{"formula": "Hf2TiSi2", "sg": "C2/m", "xc": "PET-OMat-S (machine-learned potential)", "bulk modulus B0 [GPa]": 141}
{"formula": "Ti2Pt3", "sg": "Cmcm", "case": "+0.8% uniaxial strain along [001]", "xc": "PET-MAD-S 1.6 (machine-learned potential)", "strain energy per atom [meV atom⁻¹]": 0.692, "uniaxial stress (+ tensile, − compressive) [GPa]": 1.808}
{"formula": "Fe6AlSnC2", "sg": "Fm-3m", "xc": "PBEsol", "volume [A^3/atom]": 10.4}
{"formula": "Mg3Pb3Cu4In4", "sg": "C2/m", "case": "C2/m order with 75% unlike pairs", "xc": "PBEsol", "volume [A^3/atom]": 20.6}
{"formula": "Hf3In2", "sg": "R-3m", "case": "at 2 GPa", "xc": "rSCAN", "volume [A^3/atom]": 21.2}
{"formula": "ZnY2SiN4", "sg": "I-42m", "xc": "evGW0@PBEsol", "calculated direct band gap [eV]": 2.812}
{"formula": "Cu2HgSnTe4", "sg": "I-42m", "xc": "HSE12s", "calculated energy band gap [eV]": 0.44}
{"formula": "LaPd6Bi", "sg": "P4/mmm", "xc": "MACE-MPA-0 (machine-learned potential)", "volume [A^3/atom]": 18.4}
{"formula": "palladium silicide (Pd2Si)", "sg": "P6_3/mmc", "case": "at 10 GPa", "xc": "r2SCAN", "a-axis lattice constant [angstrom]": 4.132, "c-axis length [angstrom]": 5.465, "density [g/cm³]": 9.905, "average nearest-neighbor distance ⟨dNN⟩ [angstrom]": 2.501, "min. Pd–1NN distance [angstrom]": 2.385, "first-shell Pd bond distance (max.) [angstrom]": 2.749, "experiment": "Pd2Si (P-62m) at ambient pressure: density = 9.59 g/cm³"}
{"formula": "Sr2CoSbO6", "sg": "I4/m", "xc": "LDA", "remark": "not the ground state; doubtful: it includes the strain energy of another functional's geometry", "formation energy [eV atom⁻¹]": -2.33}
{"formula": "Sn3S4Te2", "sg": "P-3m1", "case": "on the lattice of Ti3S4Te2", "xc": "r2SCAN+rVV10", "average nearest-neighbor distance ⟨dNN⟩ [angstrom]": 2.626, "avg. 1NN shell distance (Sn site) [angstrom]": 2.533}
{"formula": "PbHg2ZnTe4", "sg": "I-4", "xc": "MACE-MPA-0 (machine-learned potential)", "elastic stiffness constant C11 [GPa]": 39.48, "elastic stiffness constant C12 [GPa]": 29.19, "elastic stiffness constant C13 [GPa]": 29.35, "elastic stiffness constant C33 [GPa]": 39.01, "elastic stiffness constant C44 [GPa]": -0.43}
{"formula": "B2 neptunium monoselenide", "xc": "MACE-MPA-0 (machine-learned potential)", "bulk modulus B0 [GPa]": 89, "experiment": "NpSe (Fm-3m): bulk modulus = 60 GPa"}
{"formula": "GaAl6Sb4As3", "sg": "R3m", "case": "+3% biaxial strain in the (0001) plane, other dimensions held", "xc": "TM", "calculated energy band gap [eV]": 0.32}
{"formula": "C28H32ZnO9", "sg": "C2", "case": "on the lattice of C28H32CdO9", "xc": "GW (G0W0 from r2SCAN)", "calculated direct band gap [eV]": 5.088}
{"formula": "ErAgTe2", "sg": "P-42_1m", "case": "at 2 GPa", "xc": "PBEsol", "spin polarization around the Fermi energy [%]": -79.67, "maximum local spin moment [μB]": 2.590}
{"formula": "Nb4Ru5Al", "sg": "P4/mmm", "xc": "PET-OMat-S (machine-learned potential)", "Voigt–Reuss–Hill shear modulus [GPa]": 59.89, "Hill-averaged Young's modulus [GPa]": 164.7, "elastic stiffness constant C11 [GPa]": 290.6, "elastic stiffness constant C12 [GPa]": 184.7, "elastic stiffness constant C13 [GPa]": 192.3, "elastic stiffness constant C33 [GPa]": 254.1}
{"formula": "FeMoCo16", "sg": "C2/m", "xc": "HSE06", "net magnetization [μB per atom]": 1.88}
{"formula": "GaInBi2", "sg": "Ama2", "xc": "PBEsol", "volume [A^3/atom]": 34.6}
{"formula": "In2GaP2As", "sg": "Immm", "case": "at 15 GPa", "xc": "PBEsol", "reflectance (589 nm) [%]": 51.61, "refractive index at a wavelength of 589 nm": 5.101, "refractive index at a wavelength of 193 nm": 1.151, "k (193 nm)": 2.516}
{"formula": "YAuO2", "sg": "P6_3/mmc", "case": "-1.5% uniaxial strain along [11-20]", "xc": "PBEsol", "volume [A^3/atom]": 16.0}
{"formula": "Mg4MnCd3S4Te4", "sg": "Cm", "case": "+4.5% uniaxial strain along [010]", "xc": "HSE06", "calculated energy band gap [eV]": 2.28}
{"formula": "Sc2FeAg", "sg": "P4/mmm", "xc": "LDA", "average DOS within approximately ±0.2 eV of the Fermi level [states/eV per atom]": 0.553, "Fermi velocity averaged over the Fermi surface [10⁵ m/s]": 4.332}
{"formula": "LaCr2SiGeC", "sg": "P4mm", "xc": "PBEsol", "net magnetization [μB per atom]": 0.11}
{"formula": "γ-titanium aluminide", "sg": "P4/mmm", "xc": "LDA (VWN)", "calculated energy band gap [eV]": 0.00, "experiment": "TiAl (phase not stated): band gap = 0 eV (metallic, no gap)"}
{"formula": "CIN", "sg": "R3m", "case": "at 4 GPa", "xc": "HSE06+D3", "remark": "doubtful", "effective mass of electrons [m_0]": 0.58}
{"formula": "GeBi2Sb2Te7", "sg": "P-3m1", "xc": "LDA", "remark": "doubtful: the gap is so narrow that the bands may be inverted", "effective mass of electrons [m_0]": 0.09}
{"formula": "CaNi2Sb2", "sg": "C2/m", "xc": "PET-OMat-S (machine-learned potential)", "volume [A^3/atom]": 20.5}
{"formula": "W3VMn8", "sg": "P3m1", "case": "+2.4% biaxial strain in the (0001) plane", "xc": "PBEsol", "average DOS within approximately ±0.4 eV of the Fermi level [states/eV per atom]": 1.394, "strain energy per atom [meV atom⁻¹]": 21.15, "⟨σ∥⟩ (tension positive) [GPa]": 11.56}
{"formula": "MoIr3Pt2", "sg": "C2/m", "xc": "PBEsol", "density [g/cm³]": 20.30, "average nearest-neighbor distance ⟨dNN⟩ [angstrom]": 2.701, "a-axis lattice constant [angstrom]": 9.088, "unit-cell edge length b [angstrom]": 2.741, "c-axis length [angstrom]": 7.716, "conventional-cell β [degrees]": 115.2}
{"formula": "post-perovskite MgGeO3", "sg": "Cmcm", "xc": "N12-SX", "calculated direct band gap [eV]": 5.196, "experiment": "MgGeO3 (Pbca): optical gap = 5.68 eV (polycrystal, 295 K, diffuse reflectance)"}
{"formula": "SrNiPb2", "sg": "Cmcm", "case": "at 3 GPa", "xc": "PBEsol", "volume [A^3/atom]": 24.7}